DFT results

Compound  Symmetry  measured  Functional  V/N [A^3/atom]
Tl2Te3  Cc  volume 32.91 Å³/atom (diffraction)  r2SCAN+rVV10  34.9
Zn2Rh7Ba3  R-3m, no. 166  -  r2SCAN  19.0
PdSbTe4  P2/m, no. 10  -  r2SCAN+rVV10  27.8
thulium borate  C2/c, no. 15  TmBO3 (P63/mcm): volume 10.88 Å³/atom (diffraction)  r2SCAN  10.4
BaAmP2O8  C2/c, no. 15  -  r2SCAN  12.9
La8Mg3Co2  C2/m  -  r2SCAN  29.6
Zn6RhCa2  P-3m1, no. 164  -  r2SCAN  17.9
CuFeCrO4  P4122  -  r2SCAN+U  10.4
CuPtNbMg  F-43m, no. 216  -  r2SCAN  15.6
ZnRh3Ti2  P-3m1, no. 164  -  r2SCAN  14.2
Al3CuRh2Zr2Hf  Amm2, no. 38  -  r2SCAN  16.8
C13H16ClCuN3O3  P-1, no. 2  -  r2SCAN+rVV10  9.2
Ce3NaSe4  Pm-3m, no. 221  -  r2SCAN+rVV10  26.9
Ga3Ag4MgCa2  P-4m2, no. 115  -  r2SCAN  21.0
FrW2O6  I41/amd  -  r2SCAN+U  15.4
InRh8Y3  R3m, no. 160  -  r2SCAN  17.3